DFT results

compound	symmetry	system	method	theoretical band gap E_g [eV]	measured
rhombohedral ordered Al0.5Ga1.5O3	R3	ε_biax = +3% in the (0001) plane	DFT-r2SCAN	3.52	Al0.5Ga1.5O3 (alloy, monoclinic beta, C2/m): band gap = 5.15 eV (film, XPS energy loss onset)
stannite Ag2GeS4Zn	-	-	DFT-HSE06	1.75	band gap = 2.5 eV (tetragonal)
ZrGeO4	P4/nbm	+2% biaxial strain in the (001) plane, other dimensions held	GW (G0W0 from r2SCAN)	5.18	-
orthorhombic HfO2Se2Zr	Pmm2	at 5 GPa	vdW-DF-cx	0.80	-
rhombohedral Ge3Sb2Se2Te4	R3m	-	DFT (LDA)	0.00	-
hexagonal BaCF2MnO3	P6_3/m	moments aligned ferromagnetically	DFT-HSE06	5.49	-
rhombohedral B2CoO6Sn	R-3	-	DFT-HSE06	4.46	-
TiAsO4F	C2/m	on the lattice of HfAsO4F	DFT-PBEsol	2.67	-
monoclinic C6H16I2N2Pd	C2/c	-	DFT-HSE06	2.68	-
triclinic As3In4Na4P	P1	-	sX-LDA	0.47	-
trigonal LaLiCu2Ni2 intermetallic	P-3m1	-	OFR2	0.00	-
trigonal lithium hexafluorohafnate (Li2HfF6)	P-31m	at 6 GPa	DFT (LDA)	7.61	-
TiSnPtS6	P3m1	+0.8% biaxial strain in the (0001) plane	DFT-HSE06	0.95	-
monoclinic Co4Pt3Mn2 intermetallic	C2/m	(001) biaxial strain, ε_∥ = -3.6%, ε_⊥ = 0	DFT-HSE06	0.00	-
trigonal Ca3O14Sc3Sn2Ta	P321	-	DFT-r2SCAN	3.55	-
tetragonal Co5Pt4 intermetallic	I4/mmm	-	MS-B86bl	0.00	-
hexagonal FeIr3 intermetallic	P6_3/mmc	with the lattice vectors of WIr3	LDA (VWN)	0.00	-
triclinic strontium telluride Sr2Te3	P-1	-	MGGAC	1.41	-
CoNi4Fe3	Cmm2	-	DFT-r2SCAN	0.00	-
monoclinic H8N2S2Si4	C2/c	-	PBE0	5.02	-
V2CrFe	Fm-3m	+4.5% shear strain between [110] and [001]	DFT-HSE06	0.00	-
hexagonal LaAu5 intermetallic	P6/mmm	with the lattice vectors of PuAu5	DFT (LDA)	0.00	-
cubic potassium tantalum niobium oxide K4Ta3NbO12	Im-3m	ε_biax = -2% in the (111) plane	r2SCAN-L	2.12	-
monoclinic ordered Mg0.5Cd0.5Se	Cm	-	mTASK	3.42	-